DFT results

When LiBiTe2 in P4mm is calculated with r2SCAN+D4, the computed band gap is 0.6 eV.

When SrCrMoS4 in Pm is calculated with r2SCAN+rVV10, the effective hole mass m_h* along the direction of largest mass is 1.56 m_0, the splitting between the top two valence bands at the VBM is 0.71 eV, the minimum energy separation to the next conduction band for states near the CBM is 0.10 eV and the smallest energy separation to the next band among states near the valence band maximum is 0.55 eV.

When Ba2PBr in R-3m is calculated with r2SCAN+rVV10, the computed minimum vertical gap between the valence and conduction bands is 1.39 eV.

We ran r2SCAN+rVV10 on Au2PbP2 in Cmcm and found that its V/N is 21 A^3/atom. In the lab, it shows a volume of 20.64 Å³/atom (diffraction).

We ran r2SCAN meta-GGA on KTlF2 in Fm-3m and found that its minimum optical vibrational frequency is 51 cm-1 and its negative-permittivity bandwidth in the 30–330 cm⁻¹ range is 209 cm-1.

We ran r2SCAN, of the electrons alone, at long wavelengths on sulvanite Cu3VS4 in P-43m and found that its refraction index is 2.610 and its linear birefringence is 0.000.

We ran r2SCAN meta-GGA on Li2PbSiS4 in I-42m and found that its V/N is 20 A^3/atom.

We ran a constant relaxation time in r2SCAN with spin-orbit coupling on BaMg2Sb2 in P-3m1 (temperature: 600, doping: 19) and found that its Seebeck coefficient at 600 K and an electron concentration of 10¹⁹ cm⁻³ in the constant relaxation time approximation is -418 μV/K and its Seebeck coefficient at 600 K and a hole concentration of 10¹⁹ cm⁻³ in the constant relaxation time approximation is 342 μV/K.